DFT results

At the LDA level, LaFe₂Ge₂ in No. 139 shows a volume of 16 Å³/atom.
At the r2SCAN level, MgGa₂ in No. 227 shows a volume of 18 Å³/atom. In the lab, MgGa2 (P63/mmc) shows a volume of 19.01 Å³/atom (diffraction).
According to r2SCAN, SrCo2Ge2 in I4/mmm has a volume of 18 Å³/atom.
According to r2SCAN, TlCaBr3 in Cmcm has a volume of 33 Å³/atom.
According to r²SCAN+rVV10, LiIn2Se3I in Cm has a volume of 30 Å³/atom.
At the r2SCAN level, Y₂BeGe₂ in No. 127 shows a volume of 20 Å³/atom.
According to r2SCAN, NaAlSeS in Cc has a volume of 24 Å³/atom.
According to r²SCAN+rVV10, RbOs₂P₂ in No. 139 has a volume of 21 Å³/atom.
According to r²SCAN+rVV10, (NO₂)AgF₄ in No. 2 has a volume of 12 Å³/atom.
According to r2SCAN, AuNbS₂ in No. 194 has a volume of 19 Å³/atom.
According to r2SCAN, NbAsS in No. 71 has a volume of 18 Å³/atom.
According to r2SCAN, Y₂CoRhB₄ in No. 11 has a volume of 12 Å³/atom.
According to HSE06, Ba₃MoN₃H in No. 187 has a volume of 20 Å³/atom.
At the HSE06 level, CuAsTe₂ in No. 156 shows a volume of 26 Å³/atom.
According to r2SCAN, PbSn₂GeS₄ in No. 8 has a volume of 26 Å³/atom.
According to r²SCAN+rVV10, Ti₂Sn in No. 194 has a volume of 18 Å³/atom. Experiment gives it a volume of 17.81 Å³/atom (diffraction).